Simulation summary

1. BaSrSi4 [P-3m1]: PET-OMat-S (machine-learned potential) average volume per atom 24.7 Å³ per atom
2. AgAl [Pmmn], +1.2% biaxial strain in the (010) plane: PET-MAD-S 1.6 (machine-learned potential) average volume per atom 16.6 Å³ per atom [expt.: unstrained AgAl (R-3m): volume = 17.18 Å³/atom (diffraction)]
3. orthorhombic WTi₂VS₈ [Cmm2]: GGA-PBEsol average volume per atom 18.1 Å³ per atom
4. orthorhombic PtSn₄ [Ccce], +1.5% isotropic strain within the (001) plane: LDA average volume per atom 23.4 Å³ per atom [expt.: unstrained PtSn4 (Ccce): volume = 23.39 Å³/atom (diffraction)]
5. hexagonal AuPbO₂ [P6₃/mmc], uniaxial strain ε = -0.8% along [0001]: PET-MAD-S 1.6 (machine-learned potential) average volume per atom 18.1 Å³ per atom
6. HfTa3O8 [Pmmm], -4.5% uniaxial strain along [010]: r²SCAN average volume per atom 11.7 Å³ per atom
7. tetragonal ZrS₂ (zirconium(IV) sulfide) [P4₂/nmc]: vdW-DF-cx average volume per atom 20.4 Å³ per atom
8. MoP [P63/mmc]: GGA-PBEsol average volume per atom 17.3 Å³ per atom [expt.: MoP (P-6m2): volume = 14.35 Å³/atom (diffraction)]
9. Heusler LiNi₂Sn, -2% isotropic strain within the (110) plane: GGA-PBE average volume per atom 13.2 Å³ per atom [expt.: unstrained LiNi2Sn (Fm-3m): volume = 13.25 Å³/atom (diffraction)]
10. tetragonal Nd₂AgGa [P4/mmm], at a pressure of 6 GPa: GGA-PBEsol average volume per atom 22.1 Å³ per atom
11. tetragonal InAl₂As₃ [I4̄m2]: LDA average volume per atom 24.1 Å³ per atom
12. hexagonal Ru₃Cu [P6̄m2]: GGA-PBEsol average volume per atom 13.1 Å³ per atom
13. orthorhombic AgLiTa₂S₆ [Cmmm], at a pressure of 4.5 GPa: rev-vdW-DF2 average volume per atom 19.1 Å³ per atom
14. hexagonal Mg₄PBr₅ [P6̄2m]: PET-OMAD-S (machine-learned potential) average volume per atom 27.9 Å³ per atom
15. tetragonal In₅AlP₆ [P4̄m2], at a pressure of 6 GPa: PET-OMAD-S (machine-learned potential) average volume per atom 22.7 Å³ per atom
16. MgCuO2 [P4mm]: LDA average volume per atom 12.2 Å³ per atom
17. orthorhombic Ti₄CoAl₇ [Pmmm]: GGA-PBE (remark: not the ground state) average volume per atom 15.4 Å³ per atom
18. monoclinic ordered Hg₀.₁₂₅Zn₀.₈₇₅Se₀.₁₂₅Te₀.₈₇₅ [Pm], uniaxial strain ε = -1% along [001]: Stillinger-Weber (force field) average volume per atom 28.1 Å³ per atom
19. hexagonal KCo₂In₉ [P6/mmm]: GGA-PBEsol average volume per atom 22.8 Å³ per atom [expt.: volume = 23.63 Å³/atom (293 K, diffraction)]
20. Ta6Mo [C2/m], +3% uniaxial strain along [010]: SevenNet-0 (machine-learned potential) average volume per atom 17.9 Å³ per atom
21. Cd3SeTe2 [P3m1]: Stillinger-Weber (force field) average volume per atom 31.8 Å³ per atom
22. hexagonal TiN (titanium mononitride) [P6̄m2]: GGA-PBEsol average volume per atom 9.6 Å³ per atom [expt.: TiN (Fm-3m): volume = 9.49 Å³/atom (diffraction)]
23. Sn2S3Se [Cm], -1.5% biaxial strain in the (100) plane: MACE-MPA-0+D3(BJ) (machine-learned potential) average volume per atom 22.5 Å³ per atom
24. monoclinic ordered Ba₀.₅Sr₀.₅TiO₃ [Pm], at a pressure of 4 GPa: rigid-ion Morse (force field) (remark: doubtful) average volume per atom 12.2 Å³ per atom